crystal & symmetry & system & functional & remark & result & experiment \\
\hline
YCd4O(BO3)3 & Cm & - & DFT-PBE & - & V/N 12 Å3/atom & volume 11.94 Å³/atom (293 K, diffraction) \\
SrB$_{6}$ & Pm-3m & - & r²SCAN0 & - & calculated bandgap 1.1 eV & band gap 1.0 eV (cubic hexaboride (CaB6 type), 20 K, ARPES) \\
tetragonal CsPb$_{2}$Br$_{5}$ & - & - & DFT-HSE06 & - & calculated minimum direct band gap 4.23 eV & - \\
dolomite CaMg(CO3)2 & R-3 & - & revTPSS, Reuss's bound, as under hydrostatic pressure & - & bulk elastic modulus 87 GPa & bulk modulus 94 GPa (single crystal, single-crystal X-ray compression) \\
Mo$_{3}$Sb$_{7}$ & Im-3m & - & vdW-DF-cx & - & longitudinal elastic wave velocity 4.75 km s⁻¹; speed of sound (shear) 2.57 km s⁻¹; T$_{Debye}$ 304 K & Debye temperature 283 K (polycrystal, calorimetric, relaxation calorimetry) \\
SrBi2O6 & P-31m & - & RPBE & - & calculated minimum direct band gap 1.42 eV & - \\
perovskite TbScO$_{3}$ & - & - & PBE0 & - & unit cell dimension a 5.712 Å; b lattice parameter 7.916 Å; unit cell dimension c 5.434 Å & a = 5.723 Å (Pbnm b, on the paper's own axes) \\
θ-CuAl$_{2}$ & - & - & r²SCAN+D4 & - & V/N 14 Å3/atom & volume 14.96 Å³/atom (diffraction) \\
full-Heusler Co$_{2}$FeGe & - & - & MACE-MPA-0 (a learned potential that was trained on PBE), at its own relaxed structure and not DFT's & - & heat of formation -0.2 eV atom⁻¹ & formation enthalpy -46.39 kJ/mol (powder, 298 K, high-temperature direct synthesis calorimetry) \\
CsSc(SeO$_{3}$)$_{2}$ & Pnma & - & BEEF-vdW & - & heat of formation -1.8 eV atom⁻¹ & - \\
CdCl2-type NiI$_{2}$ & R-3m & structure optimized with r2SCAN+rVV10+U & r²SCAN+U+rVV10 with independent particles and r²SCAN+U+rVV10's gap & at long wavelengths & optical index n 2.52; Δn 0.107 & - \\
orthorhombic LaInO$_{3}$ & Pnma & - & r²SCAN+rVV10 & - & V/N 14 Å3/atom & volume 13.97 Å³/atom (295 K, diffraction) \\
rock-salt ZrN & Fm-3m & - & r²SCAN+D4 & - & isotropic shear modulus 160 GPa; Young's modulus (isotropic average) 399 GPa; Poisson's ratio (polycrystalline average) 0.251; C11 566 GPa; C12 118 GPa; C13 118 GPa & shear modulus 157 GPa (cubic rocksalt), Young's modulus 510 GPa (fcc), Poisson's ratio 0.25, C11 471 GPa (rock salt), C12 88 GPa (rock salt) \\
garnet-type Co$_{3}$Al$_{2}$Si$_{3}$O$_{12}$ & - & - & vdW-DF3-opt2 & - & V/N 9 Å3/atom & volume 9.41 Å³/atom (diffraction) \\
δ-YH$_{2}$ & Fm-3m & - & vdW-DF-cx & - & V/N 11 Å3/atom & volume 12.02 Å³/atom (diffraction) \\
Ba$_{2}$YInSe$_{5}$ & Cmc2$_{1}$ & - & LAK & - & unit cell dimension a 4.337 Å; b lattice parameter 19.301 Å; unit cell dimension c 13.646 Å & a = 4.252, b = 18.74, c = 13.271 Å (153 K, diffraction, on the paper's own axes) \\
wurtzite BeO & P6$_{3}$mc & - & HSEsol & of the electrons alone, at long wavelengths & optical index n 1.72; Δn 0.0159 & refractive index 1.72 (hexagonal, at 589 nm), size of the birefringence 0.015 (bromellite, at 589 nm) \\
Mg48Si34O85(OH)62 & Pm & - & revPBE & - & heat of formation -2.1 eV atom⁻¹ & formation enthalpy -70942 kJ/mol (antigorite, 298 K, natural sample A, slight iron content, drop solution calorimetry) \\
Li$_{2}$In$_{2}$SiSe$_{6}$ & Cc & - & DFT-PBEsol & - & unit cell dimension a 12.614 Å; b lattice parameter 7.359 Å; unit cell dimension c 12.552 Å; β 110.13 degrees & a = 12.621, b = 7.379, c = 12.58 Å (single crystal, 296 K, single-crystal diffraction, on the paper's own axes) \\
cubic Laves phase LuIr$_{2}$ & - & - & DFT-PBE & - & V/N 18 Å3/atom & volume 17.25 Å³/atom (diffraction) \\
YInO3 & P63cm & - & B3LYP & of the electrons alone, at long wavelengths & optical index n 1.95; Δn 0.0383 & - \\
BiO(IO$_{3}$) & Pca2$_{1}$ & - & rVV10 & - & V/N 15 Å3/atom & volume 14.96 Å³/atom (296 K, diffraction) \\
RbCuZrSe$_{3}$ & Cmcm & - & r²SCAN+D3 & - & calculated bandgap 0.5 eV & band gap 0.95 eV (diffuse reflectance) \\
FeV2O4 & Fd-3m & - & HSEsol & - & calculated minimum direct band gap 1.87 eV & - \\
rock-salt LaSb & - & - & HSEsol & - & heat of formation -1.5 eV atom⁻¹ & formation enthalpy -261.1 kJ/mol (300 K, direct-reaction isoperibol calorimetry) \\
cubic BaSnO3 & Pm-3m & - & r²SCANh & - & calculated minimum direct band gap 3.00 eV & smallest direct gap 3.5 eV (single crystal, onset of direct absorption, approximate, ellipsometry) \\
B20 PtAl & - & - & DFT-PBEsol & - & V/N 14 Å3/atom & - \\
hauerite (MnS2) & Pa-3 & - & vdW-DF-cx & - & total magnetic moment per atom 0.3 μB per atom & - \\
B$_{4}$C & Cm & - & vdW-DF-cx & - & bulk elastic modulus 238 GPa & B4C (rhombohedral, R-3m): bulk modulus 254 GPa (298 K) \\
tetragonal BaTiO$_{3}$ & - & - & DFT-PBE & - & unit cell dimension a 3.989 Å; unit cell dimension c 4.190 Å & a = 3.99 Å \\
galena (PbS) & Fm-3m & - & LAK & - & V/N 28 Å3/atom & volume 26.06 Å³/atom (250 K, diffraction) \\
Be$_{4}$Si$_{2}$O$_{7}$(OH)$_{2}$ & Cmc2$_{1}$ & - & DFT-HSE06 & - & C33 237 GPa; C44 94.1 GPa; C66 65.4 GPa & - \\